Q: What does DFT (PBEsol) give for Al3CoCu [P3m1, No. 156] (-1% biaxial strain in the (11-20) plane)?
A: The cell volume per atom is 13.6 Å^3/atom.

Q: What does rVV10 give for BP (boron phosphide) [R3m, No. 160]?
A: The calculated energy band gap is 0.84 eV.
When BP (adamantine, F-43m) is measured, the band gap is 2.0 eV (300 K).

Q: What does PET-OMat-S (machine-learned potential) give for CrHfN4Zr2 [C2/m, No. 12]?
A: The Voigt–Reuss–Hill shear modulus is 119.4 GPa, the Hill-averaged Young's modulus is 307.6 GPa, the Poisson's ratio from the Hill-averaged bulk and shear moduli is 0.288, the longitudinal sound velocity vl (polycrystalline) is 6.812 km s⁻¹, the polycrystalline transverse sound velocity is 3.717 km s⁻¹ and the θD^el is 550.6 K.

Task: estimate the DFT (PBEsol) result for MnP (manganese phosphide) [P63/mmc, No. 194] (remark: not the ground state).
Answer: density of states within about 0.2 eV of the Fermi energy 0.776 states/eV per atom, ⟨vF⟩ 3.148 10⁵ m/s, spin polarization P close to the Fermi level 10.99 % and maximum site-projected spin moment 1.193 Bohr magnetons
When MnP (Pnma) is measured, the ordered moment is 1.29 μB (for Mn).

Q: What does DFT (PBE) give for 24R-silicon carbide [R3m, No. 160] (+2.4% biaxial strain in the (0001) plane)?
A: The lattice parameter a is 3.170 angstrom, the unit-cell edge length c is 60.46 angstrom, the mass per unit volume is 3.038 g/cc, the average distance from each atom to its closest neighbor is 1.903 angstrom, the minimum distance from Si to its nearest neighbors is 1.901 angstrom and the longest Si–neighbour distance in the first coordination sphere is 1.933 angstrom.
In experiments on unstrained SiC (27R, R3m), a = 3.073, c = 67.86 Å. In experiments on unstrained SiC (α (hexagonal), P63mc), the density is 3.217 g/cm³.

Task: estimate the DFT (PBEsol) result for orthorhombic calcium chloride [Pnnm, No. 58].
Answer: K0 21 GPa

Task: estimate the PBE+D3(BJ) result for GeO8SiZr2 [Pmm2, No. 25].
Answer: electron band mass 0.35 m_0

Task: estimate the DFT-LDA result for MnF2 (manganese(II) fluoride) [P42/mnm, No. 136] (on the lattice of FeF2).
Answer: maximum site-projected spin moment 4.782 Bohr magnetons
In experiments on unstrained MnF2 (rutile, P42/mnm), the ordered moment is 5 μB (for Mn).

Task: estimate the SevenNet-0+D3(BJ) (machine-learned potential) result for ScCu3In2O6 [C2/m].
Answer: cell volume per atom 13.6 Å^3/atom

Task: estimate the PBE+D3(BJ) result for MgSiN2 (magnesium silicon nitride) [R3m, No. 160] (on the lattice of MgGeN2).
Answer: calculated Eg^dir 1.082 eV
As measured, MgSiN2 (Pna21) has a smallest direct gap of 6.35 eV (film, optical transmittance).

Q: What does CHGNet 0.3.0 (machine-learned potential) give for HgZnS2 [R3m] (-2.4% biaxial strain in the (11-20) plane, other dimensions held)?
A: The strain energy per atom is 10.91 meV per atom and the ⟨σ∥⟩ (tension positive) is -3.350 GPa.

Q: What does DFT (PBE) give for C8Si5Zr3 [P3m1, No. 156] (-1% uniaxial strain along [0001])?
A: The harmonic mean of the directional hole effective masses is 0.373 m_0, the strain energy per atom is 1.370 meV per atom and the uniaxial tensile stress (negative in compression) is -3.387 GPa.

Task: estimate the LAK result for Hg5S4Se [I-4m2].
Answer: cell volume per atom 28.4 Å^3/atom

Task: estimate the DFT (PBEsol) result for ordered Ge0.25Si0.75O2 [Cmmm, No. 65] (-1.5% biaxial strain in the (001) plane).
Answer: cell volume per atom 8.1 Å^3/atom

Q: What does vdW-DF-cx give for Mg2Pb [Fm-3m]?
A: The cell volume per atom is 27.2 Å^3/atom.
When it is measured, the volume is 26.38 Å³/atom (293 K, diffraction).

Task: estimate the DFT-LDA result for CoAl (cobalt aluminide) [R-3m, No. 166] (remark: doubtful).
Answer: E_form -0.29 eV atom⁻¹
Experimentally, CoAl (Pm-3m) has a formation enthalpy of -26.4 kcal/mol (298 K).